Computed values

Q: What does r2SCAN give for MnCu5Be2 (space group P4/mmm)?
A: The magnetic moment is 0.0 μB/atom.

Q: What does PBEsol give for C15 Au2Bi?
A: The formation energy per atom is -0.1 eV per atom.

Q: What does r2SCAN give for SiC: 4H-SiC with 2 C added, structure 3cbb56?
A: The ΔE vs. initial structure is -5.43 eV.

Q: What does r2SCAN give for Sc6TeO12 (space group R-3)?
A: The V/N is 11 Å3/atom.

Q: What does HSE (33% exact exchange) defect energies in mass action give for GaSb:Zn (N_Zn = 10^20.53 cm⁻³, T_growth = 700 °C, anion share = 0.8)?
A: The common logarithm of the number of holes per cubic centimeter is 20.50.

Task: estimate the r2SCAN+rVV10 result for Ruddlesden–Popper K2NiF4.
Answer: formation energy per atom -2.8 eV per atom

Task: estimate the VASP (PBEsol, Makov-Payne) result for F (CN = 3) next to Y in HfO2 (t = 2 nm) on a SiO2 IL (tIL = 1.15 nm, dipole = +0.2 V).
Answer: binding energy 0.518 eV, log10 ΔVT [mV] -0.855, log10 of the gate leakage current density in A/cm² -2.61 and log₁₀ of the random telegraph noise (RTN) in µV 1.84

Q: What does r2SCAN give for Ba2CrO5 (space group C2/m)?
A: The magnetic moment is 0.0 μB/atom.

Q: What does r2SCAN give for a (01-12)-oriented K3Bi4Te8 surface (space group R-3m) (alt. termination)?
A: The γ_surf is 0.2 J/m2.

Task: estimate the r2SCAN result for PrFeB4 (space group Pbam).
Answer: ρ 6.29 g/cm^3 and electronic density of states at the Fermi level N(EF) 0.199 per eV per atom

Task: estimate the r2SCAN+rVV10 result for WTc2Si (space group Fm-3m).
Answer: calculated bandgap 0.0 eV

Task: estimate the HSE06 result for CsScTe2 (space group R-3m).
Answer: calculated smallest direct band-gap energy Eg,dir 2.15 eV

Task: estimate the PET-MAD result for a (11-20)-oriented TbMgPt surface (space group P-62m).
Answer: non-dissociative CH4 adsorption energy for structures optimised and evaluated with a machine-learning interatomic potential -0.23 eV and dissociative adsorption energy of CH4 with fragments on neighboring sites, relaxed and evaluated with a machine-learned potential -0.65 eV

Task: estimate the VASP (PBEsol with hybrid band edges) result for GaAs, doped with 10^20.4 cm⁻³ Zn and 10^15 cm⁻³ O, grown at 475 °C with anion share 0.9 (remark: an upper limit).
Answer: solid solubility as log10(atoms/cm³) 10.00

Task: estimate the r2SCAN result for Zr5Sn13O36 (space group P-1).
Answer: hydrogenic donor binding energy 27.57 meV, aB* of a hydrogen-like donor 17.1 angstrom and total (electronic + ionic) dielectric constant ε0 for screening of a point charge 15.1

Q: What does PBE give for the Au-segregated Σ11 (113) Al GB?
A: The γGB is 0.136 J/m2, the work of separation is 1.66 J/m2, the segregation energy of the most weakly bound solute is -0.116 eV and the grain-boundary expansion eGB is 0.586 angstrom.

Task: estimate the HSE06 result for Ba2ZnTeO6 (space group Fm-3m).
Answer: calculated smallest direct band-gap energy Eg,dir 2.62 eV

Task: estimate the HSE (33% exact exchange) with charged-cell correction result for ZnO grown in a hydrogen ambient (10^−1 bar, 500 °C, anion share 1) with Ag at a doping level of 10^15 cm⁻³ and given a post-growth anneal at 500 °C (remark: hydrogen from H2 or its compound with the anion, whichever gives it the lower chemical potential).
Answer: thermal ionisation energy of the acceptor 1.46 eV

Q: What does r2SCAN give for Y2ZrSe5 (space group Pnma)?
A: The magnetic moment is 0.0 μB/atom.

Task: estimate the PBEsol result for Cl/Si(111) (remark: counted from the hydrogen-terminated face).
Answer: Δ(surface stress) -0.215 N/m

Q: What does r2SCAN give for Li2MgOF2 (space group I4/mmm)?
A: The calculated smallest direct band-gap energy Eg,dir is 6.44 eV.

Q: What does PBE give for LaRh (space group Fm-3m)?
A: The ρ is 8.01 g/cm^3, the decomposition energy (negative if stable) is 125 meV/atom, the cohesive energy (E_coh) is 5.57 eV per atom and the electronic density of states at the Fermi level N(EF) is 0.17 per eV per atom.

Task: estimate the r2SCAN+rVV10 result for delafossite AgCoO2 (space group R-3m).
Answer: ρ 7.67 g/cm^3, decomposition energy (negative if stable) -106 meV/atom and cohesive energy (E_coh) 4.50 eV per atom

Task: estimate the RPBE with the computational hydrogen electrode result for the Pd3Au/Ir(111) surface.
Answer: overpotential for the oxygen reduction reaction 0.528 V and hydrogen overpotential 0.01 V

Task: estimate the HSE06+D3 result for beta-GaSe (space group P63/mmc).
Answer: calculated smallest direct band-gap energy Eg,dir 1.82 eV, ρ 5.21 g/cm^3 and decomposition energy (negative if stable) -88 meV/atom
As measured, GaSe (P63/mmc) has a smallest direct gap of 1.97 eV (powder, diffuse reflectance) and a density of 5.03 g/cm³ (hexagonal).

Q: What does r2SCAN give for TbThAl4 (space group P6/mmm)?
A: The decomposition energy (negative if stable) is 35 meV/atom and the electronic density of states at the Fermi level N(EF) is 0.31 per eV per atom.

Q: What does r2SCAN give for the (011) surface of LiMgPO4 (space group Cmcm)?
A: The γ_surf is 0.9 J/m2.

Task: estimate the PBE result for the (101) surface of KBaPt2 (space group Pmmn).
Answer: γ_surf 0.4 J/m2

Task: estimate the r2SCAN result for a (2 1 0)-oriented RaCuSi surface (space group P2_13).
Answer: γ_surf 0.6 J/m2

Q: What does r2SCAN+rVV10 give for TlAgTe (space group Pnma)?
A: The V/N is 28 Å3/atom.
Measurements on it find a volume of 27.63 Å³/atom (diffraction).

Task: estimate the r2SCAN+rVV10 result for the (001) surface of Li3BN2 (space group P42/mnm).
Answer: γ_surf 1.0 J/m2

Q: What does r2SCAN give for CuI (space group F-43m)?
A: The high-frequency dielectric constant ε∞ (r2SCAN) is 5.71.
In the lab, CuI (zincblende, F-43m) shows an electronic permittivity of 5.5.